Calculated properties

tetragonal CoPdP in #129 by HSE06 => calculated band gap 0.00 eV
trigonal SnPb₂Se₃ in #164 by r2SCAN => density 7.411 g/cm³, mean distance to the nearest neighbour 3.052 Å, lattice constant a 4.332 Å, lattice constant c 10.62 Å, mean distance from the Sn site to its 6 nearest neighbours 3.023 Å
Li2Ba2ZrS5 in C2/m, -1% biaxial strain in the (001) plane by PBEsol => volume 22.3 Å³ per atom
monoclinic Cd₂HgSTe₂ in #8 by r2SCAN => density 6.212 g/cm³, mean distance to the nearest neighbour 2.653 Å, lattice constant a 14.87 Å, lattice constant b 4.490 Å, lattice constant c 6.301 Å, β of the conventional cell 115.1 °
cubic InSnCu₄ in #216, on the lattice of InNbCu4 by HSE06 => density of states within about 0.2 eV of the Fermi level 0.191 states/eV per atom
Sr2TeBr2 in R-3m by HSE06+D3 => calculated band gap 3.70 eV
cubic Ba₂ZrSnO₆ in #225 by LDA => volume 14.0 Å³ per atom
Ti6Nb2PdPt3 in I4mm by r2SCAN => formation energy -0.60 eV per atom
tetragonal AgFeS₂ in #82 by PBEsol+SOC (remark: doubtful: the gap is so narrow that the bands may be crossed or inverted) => calculated band gap 0.14 eV; vs experiment: AgFeS2 (I-42d): band gap 0.88 eV (nanostructure, optical measurements on nanowire ensembles)
orthorhombic CsTlTiCl₅Br in #44 by HSE06 => calculated band gap 3.15 eV
tetragonal BaRh₂GeAs in #107, +3% biaxial strain in the (001) plane by HISS+SOC => density of states within about 0.2 eV of the Fermi level 0.374 states/eV per atom, energy relative to the unstrained cell 19.35 meV/atom, mean in-plane stress, positive in tension 4.619 GPa
IrZnIn2 in P63/mmc by PBEsol => density of states within about 0.2 eV of the Fermi level 0.226 states/eV per atom, shear modulus (Hill average) 43.07 GPa, Young's modulus (Hill average) 116.3 GPa, elastic constant C11 194.3 GPa, elastic constant C12 131.7 GPa, elastic constant C13 70.78 GPa
cubic YZrInGa in #216 by r2SCAN => volume 22.5 Å³ per atom
rhombohedral SrPd in #166, on the lattice of SrCu by vdW-DF-C09 => density of states within about 0.2 eV of the Fermi level 0.610 states/eV per atom, mean Fermi velocity 3.119 10⁵ m/s
tetragonal LaPdZnGe₂ in #119 by MS2 => density of states within about 0.2 eV of the Fermi level 0.248 states/eV per atom
CsCl-type CoZr by HSE06 (remark: not the ground state) => magnetic moment 0.50 μB per atom
orthorhombic ordered Sn₀.₁Ge₀.₃Si₀.₆ in #44, +3% biaxial strain in the (100) plane by BEEF-vdW (remark: doubtful: differences from other cells or methods may come from unequal k-meshes, smearings or other settings; without LO-TO splitting) => highest zone-center phonon 444 cm⁻¹
tetragonal KIn₂ClBr₂ in #139 by r2SCAN => mean electronic relative permittivity 4.592, long-wavelength refractive index (mean over directions) 2.143
monoclinic Mg₃VO₄ in #13 by r2SCAN+SOC => largest spin moment on one atom 2.524 μB, largest orbital moment on one atom, in size 0.022 μB
monoclinic Na₂Ga₂OSe₃ in #5 by HISS => volume 22.2 Å³ per atom
LaZnPO in R-3m by HSE03 => calculated smallest direct gap 1.823 eV, hole mass (harmonic mean over directions) 0.402 m_e, shear modulus (Hill average) 55.75 GPa, Young's modulus (Hill average) 140.3 GPa, elastic constant C11 179.5 GPa, elastic constant C12 66.07 GPa; vs experiment: LaZnPO (P4/nmm): band gap 1.5 eV (approximate)
rhombohedral ScAlPAs in #160, -0.5% biaxial strain in the (11-20) plane by B1WC => calculated band gap 1.70 eV
trigonal ordered Ba₀.₅Ca₀.₅AuAg in #164 by SevenNet-l3i5 (machine-learned potential) => elastic constant C44 9.99 GPa, Poisson's ratio (Hill average) 0.368, longitudinal speed of sound in a polycrystal 2.839 km/s, transverse speed of sound in a polycrystal 1.298 km/s, elastic Debye temperature 145.8 K
NbCoSi in P-62m by HSE06 (remark: doubtful: it includes the strain energy of another functional's geometry) => formation energy -0.47 eV per atom